DFT results

Task: estimate the HSEsol+SOC result for Ag₂Au (I4/mmm) (biaxially strained by +3% in the (001) plane, cell otherwise fixed).
Answer: calculated band gap 0.00 eV

Q: What does HSE06 give for SiGe (P6₃mc) (biaxially strained by +1% in the (101̄0) plane, cell otherwise fixed)?
A: The calculated band gap is 0.97 eV.
In the lab, Si0.5Ge0.5 (alloy, amorphous) shows an optical gap of 1.45 eV (film, hydrogenated a-Si,Ge:H, about 50 at.% Ge, glow discharge, Tauc plot).

Task: estimate the PBEsol result for Li₂CaPbBr₆ (R3).
Answer: calculated band gap 3.52 eV

Task: estimate the PBEsol+DMFT result for Ti₃Mn₂Fe (P4/mmm).
Answer: calculated band gap 0.00 eV

Q: What does LDA give for Hf₂ZrTiS₄Se₄ (P1) (remark: doubtful: the gap is so narrow that the bands may be crossed or inverted)?
A: The calculated band gap is 0.14 eV.

Task: estimate the RS-DDH result for Tl₃In₂Cl₂Br₃ (Cm) (biaxial ε∥ = +1.2%, (001) plane).
Answer: calculated band gap 3.17 eV

Task: estimate the HSE06 result for CdCo₃Al₂ (P4/mmm).
Answer: calculated band gap 0.00 eV

Task: estimate the HSE06 result for KNO₃ (R3m).
Answer: calculated band gap 5.12 eV

Q: What does MN12-SX give for KLiBe₂P₂ (P3̄m1)?
A: The calculated band gap is 2.11 eV.

Q: What does v2-sregTM give for CuBiOTe (P4/nmm) (-1.5% uniaxial deformation along [100])?
A: The calculated band gap is 0.00 eV.
Measurements on unstrained CuBiOTe (P4/nmm) find a band gap of 0.4 eV (optical measurement).

Task: estimate the WC+SOC result for HfAl₅ (Cmmm) (uniaxially strained by +2% along [001], zero transverse strain).
Answer: calculated band gap 0.00 eV

Task: estimate the r2SCAN result for SrEuCu₂As₂ (P3̄m1).
Answer: calculated band gap 0.00 eV